Simulation summary

| Crystal | Symmetry | System | Method | Remark | Result | lab value |
|---|---|---|---|---|---|---|
| Cs2Li4Br3Cl3 | I222 | - | DFT (PBEsol) | - | ⟨ε∞⟩ 2.880; long-wavelength refractive index n∞ averaged over polarisation directions 1.697 | - |
| tetragonal CdZn5Se6 | P-4m2, tetragonal | - | PET-OMat-S (machine-learned potential) | - | average volume per atom 24.6 Å^3/atom | - |
| orthorhombic CsZnI3 | Cmc21, orthorhombic | - | r2SCAN+D3(BJ)-ATM | - | theoretical bandgap 3.67 eV | - |
| trigonal Co2SiGe2 | P-3m1, trigonal | - | r2SCAN meta-GGA | without LO-TO splitting | highest Γ-point phonon frequency 330 cm⁻¹ | - |
| monoclinic MnCo3Ga2 | P2/m, monoclinic | - | DFT (PBEsol) | - | density of electronic states g(E) within roughly 0.4 eV on either side of the Fermi level 0.651 states/eV per atom; spin polarisation of the electronic states near the Fermi level 38.91 %; maximum spin magnetic moment on a single atom 2.812 μB | - |
| Li2Sn2BrCl5 | P1 | - | DFT (PBEsol) | doubtful | me* 1.11 m_0 | - |
| Li2CaSi | F-43m | - | WC | doubtful: the gap is so narrow that the bands may be inverted | directionally averaged hole effective mass (harmonic mean) 0.620 m_0 | - |
| In3BSb4 | I-42m | - | PBE0-1/3 | - | theoretical bandgap 1.59 eV | - |
| triclinic magnesium pyrovanadate | - | under uniaxial strain of -0.8% in the [100] direction | r2SCAN meta-GGA | - | a-axis length 4.892 Å; cell length b 5.419 Å; length of lattice vector c 10.62 Å; volumetric mass density 3.291 g cm⁻³; mean nearest-neighbour (NN) spacing 1.756 Å; shortest Mg–neighbor distance in the first coordination shell 1.984 Å | Mg2V2O7 (triclinic, P-1): a = 4.93, b = 5.42, c = 10.679 Å (powder XRD, on the paper's own axes); unstrained Mg2V2O7 (triclinic, P-1): density = 3.1 g/cm³ |
| tetragonal Rb2TaSCl5 | I4mm, tetragonal | - | r2SCAN meta-GGA | - | theoretical bandgap 2.57 eV | - |
| chalcopyrite beryllium silicon nitride | - | +1.5% equibiaxial strain in (100) | r2SCAN meta-GGA | - | length of lattice vector c 8.241 Å; volumetric mass density 3.185 g cm⁻³; mean nearest-neighbour (NN) spacing 1.758 Å; shortest Si–neighbor distance in the first coordination shell 1.749 Å; longest Si bond length in the first coordination shell 1.750 Å; strain along the (100) plane normal -1.221 % | unstrained BeSiN2 (wurtzite, P63mc): density = 3.24 g/cm³ (X-ray density) |
| Ba2Al2Se5 | P-3m1 | - | HSE06+D3 | without LO-TO splitting | highest Γ-point phonon frequency 453 cm⁻¹ | - |
| Cu2TeI2Br4 | P-1 | - | vdW-DF2 | - | energy of mixing ΔE_mix (reference states: Cu2TeBr6 and Cu2TeI6, both in space group R-3) 1.738 meV/atom | - |
| orthorhombic SrSe4 | Cmmm, orthorhombic | - | MACE-MPA-0 (machine-learned potential) | - | average volume per atom 30.9 Å^3/atom | - |
| monoclinic Cs3RbAu2P2 | Pm, monoclinic | - | r2SCAN meta-GGA | - | me* 0.42 m_0 | - |
| tetragonal SrCu2O2 | I41/amd, tetragonal | +1.5% equibiaxial strain in (001) | DFT (PBEsol) | - | E_strained − E_unstrained 1.613 meV/atom; ⟨σ∥⟩ (tension positive) 1.365 GPa | - |